Pd2GeBi (space group Cm), -0.5% uniaxial strain along [100] by DFT-PBE → V/N 19.4 Å³ per atom
alpha-titanium by DFT-PBEsol → V/N 16.8 Å³ per atom; vs measured: volume = 17.66 Å³/atom (diffraction)